1. Li2PtO3 (C2/m): HSE06 calculated direct gap Eg^dir 3.91 eV, ρ 7.72 g/cc, formation energy with respect to competing phases -64 meV per atom; vs lab value: band gap = 2.3 eV (UV-visible reflectance)
2. Cs3Ga7Si6Sb4 (F-43m): HSE06 calculated direct gap Eg^dir 0.82 eV
3. 4H-InN: HSE06 calculated direct gap Eg^dir 0.60 eV, calculated band gap including spin-orbit coupling 0.59 eV; vs lab value: InN (wurtzite, P63mc): band gap = 0.7 eV (298 K, approximate)
4. Sr3PtTi2O9 (P-3c1): HSE06 calculated direct gap Eg^dir 3.45 eV, calculated band gap including spin-orbit coupling 3.31 eV
5. TmCuO2 (P6_3/mmc): HSE06 (remark: 4f levels left out) calculated direct gap Eg^dir 4.10 eV
6. Ca2MgMn2(CN2)5 (C2/m): r2SCANh calculated direct gap Eg^dir 3.99 eV, ρ 2.77 g/cc, formation energy with respect to competing phases 18 meV per atom
7. AgCuBeSiTe4 (Pc): HSE06+D3 calculated direct gap Eg^dir 2.00 eV, calculated band gap including spin-orbit coupling 1.48 eV, ρ 5.92 g/cc, formation energy with respect to competing phases 3 meV per atom
8. LiYF4 (Ia-3d): HSE06 calculated direct gap Eg^dir 8.97 eV; vs lab value: LiYF4 (scheelite, I41/a): band gap = 10.0 eV
9. NaAgBeGeO4 (Pc): HSE06 calculated direct gap Eg^dir 3.69 eV, calculated band gap including spin-orbit coupling 3.14 eV, ρ 4.88 g/cc, formation energy with respect to competing phases 37 meV per atom
10. LiZn5Ta5O17(SO4) (Cc): r2SCANh calculated direct gap Eg^dir 4.89 eV, ρ 6.44 g/cc, formation energy with respect to competing phases 99 meV per atom
11. ternary skutterudite Rh2Ge3Se3 (R-3): HSE06 calculated direct gap Eg^dir 0.99 eV, calculated band gap including spin-orbit coupling 0.97 eV
12. LiPr2SbO6 (P2_1/c): HSE06 (remark: 4f levels left out) calculated direct gap Eg^dir 6.25 eV
13. RbAsS3 (Immm): HSE06 calculated direct gap Eg^dir 2.25 eV
14. AcAs (Fm-3m): HSE06 calculated direct gap Eg^dir 0.70 eV
15. Al4CO4 (Cmc2_1): HSE06 calculated direct gap Eg^dir 5.00 eV
16. GaS (Pnnm): HSE06 calculated direct gap Eg^dir 2.93 eV, calculated band gap including spin-orbit coupling 2.64 eV; vs lab value: GaS (P63/mmc): smallest direct gap = 2.83 eV (single crystal, 298 K, E0 reflection peak at zone centre, possibly excitonic, same for both polarizations), band gap = 2.5 eV
17. RbZn2VMoO8 (C2/c): HSE06 calculated direct gap Eg^dir 4.20 eV
18. La2NH3 (Pn-3m): HSE06 calculated direct gap Eg^dir 1.12 eV, calculated band gap including spin-orbit coupling 1.05 eV, ρ 5.32 g/cc, formation energy with respect to competing phases 105 meV per atom
19. LiCuMgSiO4 (C222_1): HSE06 calculated direct gap Eg^dir 3.68 eV, ρ 3.48 g/cc, formation energy with respect to competing phases 57 meV per atom
20. KGaO2 (I-42d): HSE06 calculated direct gap Eg^dir 4.84 eV, calculated band gap including spin-orbit coupling 4.84 eV, ρ 3.82 g/cc, formation energy with respect to competing phases -131 meV per atom; vs lab value: KGaO2 (Pbca): density = 3.78 g/cm³
21. Lu2Ge2O7 (P2_1): HSE06 calculated direct gap Eg^dir 4.50 eV, calculated band gap including spin-orbit coupling 4.46 eV
22. Po4O4(SeO3)(TeO3)3 (P1): HSE06 calculated direct gap Eg^dir 3.34 eV
23. K3AlH6 (P2_1/c): HSEsol calculated direct gap Eg^dir 4.01 eV, ρ 1.68 g/cc, formation energy with respect to competing phases 12 meV per atom
24. SiC (P-6m2): HSE06 calculated direct gap Eg^dir 3.00 eV, ρ 3.18 g/cc, formation energy with respect to competing phases 133 meV per atom; vs lab value: SiC (3C, F-43m): smallest direct gap = 6.0 eV (298 K); SiC (moissanite (hexagonal), P63mc): density = 3.2 g/cm³